Simulation summary

When FeNi2Pt (space group #123) is calculated with r2SCAN+rVV10, the volume is 12.1 Å³ per atom. When Ho6WO12 (space group R-3) is calculated with PBE, the volume is 13.6 Å³ per atom. Experimentally, it has a volume of 13.48 Å³/atom (diffraction). When Gd3GaBr3 (space group #221) is calculated with r2SCAN, the volume is 28.7 Å³ per atom. When hexasodium disilicate (space group #1) is calculated with r2SCAN, the volume is 12.7 Å³ per atom. We ran r2SCAN on CaPd2Al3 (space group #191) and found that its volume is 17.9 Å³ per atom. Experiment gives it a volume of 17.88 Å³/atom (293 K, diffraction). We ran HSEsol on NaSbSe2 (space group C2/c) and found that its volume is 26.3 Å³ per atom. We ran r2SCAN on KLaO2 (space group P63/mmc) and found that its volume is 17.9 Å³ per atom. In the lab, KLaO2 (R-3m) shows a volume of 18.49 Å³/atom (diffraction). We ran r2SCAN+rVV10 on NaCrN2 (space group #122) and found that its volume is 13.0 Å³ per atom. When arsenous iodide (space group #2) is calculated with r2SCAN+D4, the volume is 39.4 Å³ per atom. Experimentally, AsI3 (R-3) has a volume of 40.19 Å³/atom (diffraction). When Ba2Pt3O4Cl2 (space group #139) is calculated with PBE, the volume is 22.4 Å³ per atom. We ran r2SCAN on RbPd2Sb2 (space group #139) and found that its volume is 28.0 Å³ per atom. When Cs2CrSnCl6 (space group C2/c) is calculated with r2SCAN+U+rVV10, the volume is 29.8 Å³ per atom. We ran r2SCAN+rVV10 on cubic perovskite caesium calcium chloride and found that its volume is 31.0 Å³ per atom. When PbF4 (space group I41/amd) is calculated with r2SCAN+rVV10, the volume is 12.9 Å³ per atom. Measurements on PbF4 (I4/mmm) find a volume of 14.48 Å³/atom (diffraction). We ran PBE on YHg2 (space group #191) and found that its volume is 24.4 Å³ per atom. In the lab, YHg2 (P6/mmm) shows a volume of 23.23 Å³/atom (diffraction). When KCrSe2 (space group #122) is calculated with r2SCAN, the volume is 28.3 Å³ per atom. When Cs2WCl6 (space group I4/mmm) is calculated with r2SCAN+rVV10, the volume is 29.4 Å³ per atom. Measurements on Cs2WCl6 (Fm-3m) find a volume of 29.87 Å³/atom (293 K, diffraction). We ran r2SCAN on KPt2ScO6 (space group #12) and found that its volume is 16.0 Å³ per atom. When W5Os3B2C5 (space group #160) (spin-unpolarized) is calculated with r2SCAN, the volume is 10.7 Å³ per atom. We ran r2SCAN+U on ordered BeW0.5Mo0.5O4 (space group #154) and found that its volume is 14.3 Å³ per atom. We ran r2SCAN on LaRh3Pt2 (space group #191) and found that its volume is 17.9 Å³ per atom. We ran r2SCAN+rVV10 on LaPtI (space group #164) and found that its volume is 32.4 Å³ per atom. When CuNi2Cl7 (space group #13) is calculated with r2SCAN, the volume is 25.1 Å³ per atom. When kotulskite (palladium monotelluride) is calculated with r2SCAN+rVV10, the volume is 21.4 Å³ per atom. Measurements on it find a volume of 21.17 Å³/atom (diffraction).